Crystal & Symmetry & Theory & Formation energy [eV per atom] & expt. \\
\hline
ilmenite BiNaO$_{3}$ & #148 & PBE0 & -1.11 & - \\
α-Ta$_{2}$C & - & PBE & -0.62 & formation enthalpy = -48.5 kcal/mol (298 K) \\
monoclinic YCl$_{3}$ & #12 & vdW-DF-cx & -2.47 & formation enthalpy = -1000 kJ/mol, or -2.591 eV/atom (monoclinic, 298 K) \\
monoclinic Rb$_{2}$Zn$_{3}$Se$_{4}$O$_{12}$ & #14 & optB88-vdW & -1.34 & - \\
CsLiSO4 & Pnma & B3LYP & -2.00 & - \\
chalcopyrite SnZnAs$_{2}$ & - & AM05 & -0.16 & formation enthalpy = -0.152 eV/atom \\
PtPb & P63/mmc & rev-vdW-DF2 & -0.20 & formation enthalpy = -69 kJ/mol (give or take 0.034, by direct synthesis calorimetry) \\
NaCl-type CeS & - & vdW-DF3-opt2 & -2.13 & formation enthalpy = -459.4 kJ/mol (298 K) \\
KFeO2 & Pbca & revPBE+D3 & -1.51 & formation enthalpy = -691 kJ/mol (298 K, thermochemical tables) \\
orthorhombic RbSb & #19 & r2SCAN, corrected for spin-orbit coupling & -0.58 & formation enthalpy = -100 kJ/mol (298.15 K, National Bureau of Standards selected value) \\
tetragonal SnCdTl$_{2}$Se$_{4}$ & #121 & MS2 & -0.44 & - \\
D023 HfAl3 & I4/mmm & HSE06, corrected for spin-orbit coupling & -0.45 & formation enthalpy = -148 kJ/mol, or -0.384 eV per atom (give or take 0.021, at 300 K, by direct drop calorimetry) \\